Simulation summary

compound & space group & system & theory & remark & result & experiment \\
\hline
antiperovskite Ba3SnO & Pm-3m & +3% uniaxial strain along [001] & MACE-MPA-0 (machine-learned potential) & without LO-TO splitting & top zone-centre optical mode 140 cm⁻¹ & - \\
Co2TaSi2 & I4/mmm & +1.2% biaxial strain in the (100) plane & PET-OMat-S (machine-learned potential) & - & strain energy 3.281 meV/atom; mean in-plane stress σ$_{∥}$ (positive = tensile) 3.509 GPa & - \\
tetragonal Zn$_{2}$BeMgS$_{4}$ & I$\bar{4}$2m & - & N12-SX & - & calculated energy band gap 4.39 eV & - \\
orthorhombic HgAuCsSe$_{2}$ & Cmme & - & DFT (PBEsol) & - & lowest ω$_{opt}$(Γ) (< 0 if imaginary) 28.09 cm⁻¹; ⟨ε$_{∞}$⟩ 6.927; n$_{avg}$ (long-wavelength limit, mean over directions) 2.632 & - \\
triclinic MgAs$_{4}$O$_{8}$ & P$\bar{1}$ & - & DFT (PBEsol) & doubtful: it relaxed to a cell whose proportions differ from the given one's by over 8% & heat of formation -1.37 eV per atom & - \\
tetragonal Cu$_{2}$PdIr$_{3}$ & P4mm & - & r2SCAN meta-GGA & - & average DOS within approximately ±0.2 eV of the Fermi level 1.010 states/eV per atom & - \\
trigonal NiFeSe & P$\bar{3}$m1 & with the lattice vectors of FeNiTe & SOGGA & doubtful: a control may not isolate what it is meant to, or may not be quite as described & MAE per atom (> 0 for easy axis) 0.018 meV/atom; MAE density (easy axis if positive) 0.165 MJ/m³ & - \\
monoclinic Ni$_{4}$Fe$_{5}$Si$_{3}$ & C2/m & - & r2SCAN meta-GGA & doubtful: it includes the strain energy of another functional's geometry & energy measured from that of the Imm2 ordering with an unlike-pair fraction of 67% 76.17 meV/atom & - \\
Y3PdZn2 & P4/mmm & - & MS-PBEl & - & average DOS within approximately ±0.2 eV of the Fermi level 0.657 states/eV per atom & - \\
In2CS & I-42d & - & MS2 & - & electron effective mass 0.08 m₀ & - \\
orthorhombic TaCu$_{2}$LiSeS$_{3}$ & Imm2 & - & HSE06 hybrid DFT & - & theoretical density 4.221 g/cm³; nearest-neighbor distance averaged over all atoms 2.347 angstrom; a 7.858 angstrom; lattice constant b 7.999 angstrom; c lattice constant 12.27 angstrom & - \\
orthorhombic ReMo$_{3}$S$_{6}$Te$_{2}$ & Imm2 & +0.75% biaxial strain parallel to (010) & rev-vdW-DF2 & - & average DOS within approximately ±0.4 eV of the Fermi level 0.307 states/eV per atom; strain energy 1.247 meV/atom; mean in-plane stress σ$_{∥}$ (positive = tensile) 1.414 GPa & - \\
trigonal Ga$_{3}$In$_{3}$P$_{2}$As$_{4}$ & P3m1 & - & TPSSh & - & calculated energy band gap 0.72 eV & - \\
tetragonal TiErSi & P4/nmm & +1.6% biaxial strain parallel to (110) & r2SCAN meta-GGA & doubtful: the cells may be in different spin or electronic states, so their differences needn't come from the stated change & average DOS within approximately ±0.2 eV of the Fermi level 1.366 states/eV per atom; spin polarization near the Fermi level -38.03 %; maximum atom-resolved spin moment 3.009 Bohr magnetons; strain energy -117.5 meV/atom; mean in-plane stress σ$_{∥}$ (positive = tensile) 4.689 GPa & unstrained TiErSi (P4/nmm): ordered moment 8.4 μB (for Er, 2 K, neutron powder diffraction) \\
FeB-type MnB & Pnma & +0.75% uniaxial strain along [010] & DFT (PBEsol) & - & a 5.347 angstrom; lattice constant b 2.985 angstrom; c lattice constant 4.064 angstrom; theoretical density 6.733 g/cm³; nearest-neighbor distance averaged over all atoms 1.975 angstrom; shortest B–neighbor distance in the first coordination shell 1.807 angstrom & MnB (Pnma): a = 5.56, b = 2.977, c = 4.145 Å (diffraction, on the paper's own axes); unstrained MnB (Pnma): density 6.2 g/cm³ (288 K) \\
trigonal PbP & P$\bar{3}$m1 & - & r2SCAN+D3(BJ) & - & average DOS within approximately ±0.2 eV of the Fermi level 0.560 states/eV per atom; mean carrier speed at the Fermi energy 7.750 10⁵ m/s & - \\